First-principles data

BeZn2Te3 (Imm2) was studied in DFT-r2SCAN, where its volume equals 26 Å³ per atom.
Li3PTeSe3 (Cm) (+1.5% biaxial strain parallel to (100)) was studied in PET-MAD-S 1.6+D3(BJ) (machine-learned potential), where its volume equals 24 Å³ per atom.
Within HSE06+D3(BJ), ordered Ta0.5Nb1.5Se (P4mm) is found to have a volume of 17 Å³ per atom.
Within DFT (LDA), HfGa2Al3 (P-4m2) is found to have a volume of 17 Å³ per atom.
Within DFT-HSE06, W3V2C5 (P-6m2) is found to have a volume of 10 Å³ per atom.
Within vdW-DF3-opt1, atokite (Pd3Sn) is found to have a volume of 16 Å³ per atom. Experimentally, it has a volume of 15.71 Å³/atom (diffraction).
Within DFT-r2SCAN, FeCo4Ga3 (P4/mmm) is found to have a volume of 12 Å³ per atom.
NbOIBr (P1) was studied in DFT (LDA) (remark: doubtful), where its volume equals 24 Å³ per atom.
Within DFT-PBEsol, Nb3CrC4 (Pm-3m) is found to have a volume of 11 Å³ per atom.
Within DFT-r2SCAN, NbNi2Al3 (P4/mmm) is found to have a volume of 13 Å³ per atom.
Within PET-OMat-S (machine-learned potential), rutile SnO2 (P42/mnm) is found to have a volume of 13 Å³ per atom. In the lab, it shows a volume of 11.92 Å³/atom (diffraction).
MnTe (Cmc2_1) was studied in DFT-HSE06, where its volume equals 32 Å³ per atom. Experimentally, MnTe (P63/mmc) has a volume of 24.89 Å³/atom (diffraction).
ScZr4Cu (P4/mmm) was studied in r²SCAN+SOC, where its volume equals 21 Å³ per atom.
AgHg2AlSe4 (I-42m) was studied in DFT (LDA), where its volume equals 26 Å³ per atom.
W2TiSe4Te2 (P3m1) was studied in vdW-DF3-opt2, where its volume equals 23 Å³ per atom.
Cd6Zn2SSe7 (P3m1) (+3% biaxial strain parallel to (0001)) was studied in DFT-PBEsol, where its volume equals 27 Å³ per atom.
TaB (Cmcm) was studied in CHGNet 0.3.0 (machine-learned potential), where its volume equals 11 Å³ per atom. Measurements on it find a volume of 11.21 Å³/atom (diffraction).
Zr2PtS3Se3 (P3m1) was studied in rVV10, where its volume equals 23 Å³ per atom.
Within DFT-r2SCAN, Ga2Al4P3As3 (Pmm2) is found to have a volume of 22 Å³ per atom.
Within r²SCAN+rVV10, NiC2N2SeS (Cm) (+3% uniaxial strain along [010]) is found to have a volume of 17 Å³ per atom.
Within SOGGA, WSiO4 (I4_1md) is found to have a volume of 9 Å³ per atom.
K3Sc3Te5Se (Cm) was studied in DFT-PBEsol, where its volume equals 30 Å³ per atom.
Within DFT-PBEsol, CsTiO6I (P312) is found to have a volume of 17 Å³ per atom.
Within DFT (LDA), ordered ZrTe0.5S0.5 (Pmc2_1) is found to have a volume of 21 Å³ per atom.